Crystal & Space group & Case & expt. & Method & Remark & Result \\
\hline
CaBi$_2$HfO$_6$ & P$\bar{6}$m2, #187 & - & - & HSE & - & cell volume per atom 16 Å³/atom \\
A-gadolinium sesquioxide & - & +1.8% shear strain between [11-20] and [1-100] & - & r²SCAN & - & magnetic moment per atom 2.8 μB/atom \\
HfPtSe$_4$ & C2/m, #12 & - & - & HSE06+D3(BJ) & - & calculated direct gap E$_g$,dir 1.213 eV \\
Pt$_2$P & P4/mmm, #123 & - & - & AM05 & - & density of states within about 0.4 eV of the Fermi energy 0.386 states/eV per atom \\
2H delafossite copper(I) chromite & - & +1.5% biaxial strain in the (0001) plane & unstrained CuCrO2 (R-3m): ordered moment = 2.8 μB (single crystal, for Cr, 5 K, neutron diffraction) & DFT-LDA & - & highest spin moment of any atom 2.646 μ_B \\
elemental silicon & - & - & - & Tersoff (force field) & - & energy relative to the P43212 phase -416.1 meV per atom \\
lanthanum scandium copper oxide (LaScCu2O4) & P-3m1, #164 & - & - & GAM & - & elastic tensor component C$_{33}$ 247.8 GPa; elastic tensor component C$_{44}$ 15.75 GPa; Poisson's ratio from the Hill-averaged bulk and shear moduli 0.369; polycrystalline longitudinal elastic wave velocity v$_l$ 5.425 km/s; transverse wave speed c$_T$ in a polycrystalline solid 2.474 km/s; θ$_D$ from elastic constants 327.7 K \\
Lu$_3$CP & Cmcm, #63 & - & - & HSE12 & - & calculated band gap 0.0 eV \\
ScPd & Cmmm, #65 & - & - & r²SCAN & - & density of states within about 0.4 eV of the Fermi energy 0.639 states/eV per atom \\
Hf3TiN2 & Amm2 & -1% biaxial strain in the (001) plane & - & GGA-PBEsol & - & calculated band gap 0.0 eV \\
B$_2$In$_3$N$_4$P & I$\bar{4}$m2, #119 & - & - & GW (G₀W₀@HSE06) & - & calculated direct gap E$_g$,dir 0.871 eV \\
Ba$_2$SrRu$_3$O$_9$ & R$\bar{3}$m, #166 & at 3 GPa & - & DFT-LDA & - & calculated band gap 0.0 eV \\
HfO2 & Pa-3 & - & - & r²SCAN & doubtful: two programs disagree under PBEsol & imaginary refractive index (193 nm) 1.871 \\
W2MoSe6 & P-6m2 & -0.75% biaxial strain in the (0001) plane & - & GFN1-xTB (tight binding) & doubtful: it relaxed to a cell whose proportions differ from the given one's by over 8% & hole eff. mass (directional harmonic avg.) 0.821 m_0; energy difference ΔE with respect to the unstrained lattice 1.246 meV per atom; ⟨σ$_∥$⟩ (tension positive) -1.385 GPa \\
GaCoF$_6$ & R$\bar{3}$, #148 & on the lattice of CrCoF6 & - & r²SCAN+rVV10 & - & highest spin moment of any atom 3.215 μ_B \\
Mn$_2$GaS$_4$ & Fd$\bar{3}$m, #227 & - & - & MACE-MPA-0 (machine-learned potential) & not the ground state; without LO-TO splitting & highest Γ-point phonon frequency 323 cm^-1 \\